crystal & symmetry & case & method & remark & result & experiment \\
\hline
Cs$_2$LiLaBi$_2$ & Ibam & NM calculation & r2SCAN & - & crystallographic density D$_x$ 5.13 g cm⁻³; E$_{coh}$ per atom 2.68 eV atom⁻¹ & - \\
HfZrO2S2 & R3m & - & G₀W₀@r²SCAN & - & smallest direct energy gap from single-shot GW with r²SCAN orbitals and eigenvalues 3.75 eV; difference between the direct and fundamental band gaps (G0W0 from r2SCAN) 0.05 eV & - \\
tetragonal BaC$_2$ & - & - & diffusion Monte Carlo on cohesion (with LDA's fixed nodes) & - & DMC atomization energy per atom 5.80 eV atom⁻¹ & - \\
Ca$_3$MnS$_4$ & R$\bar{3}$m & - & r2SCAN & - & computed band gap 2.13 eV & - \\
HfIr2Be3 & P6/mmm & - & PBE & - & heat of formation -0.55 eV atom⁻¹ & - \\
Li$_2$BaGeS$_4$ & I$\bar{4}$2m & - & PBEsol & - & computed smallest direct band-gap energy E$_g$,dir 1.99 eV & band gap = 3.66 eV (powder) \\
KPrPdO$_3$ & C2/m & - & HSE06 & 4f levels left out & computed smallest direct band-gap energy E$_g$,dir 2.64 eV & - \\
Cu$_2$V$_2$O$_7$ & C2/m & - & PBEsol & - & net magnetic moment μ 0.00 μB/atom & - \\
Sc2Al3Si & Amm2 & - & r2SCAN & - & cell volume per atom 18.2 Å³/atom & - \\
MgNiGe & Cmcm & - & r2SCAN & - & cell volume per atom 14.5 Å³/atom & MgNiGe (Pnma): volume = 15.25 Å³/atom (293 K, diffraction) \\
Al(SO$_4$)F & Pna2$_1$ & - & HSE06 & - & cell volume per atom 11.7 Å³/atom & - \\
P4O9 & R-3 & - & r²SCAN+D4 & - & cell volume per atom 13.2 Å³/atom & - \\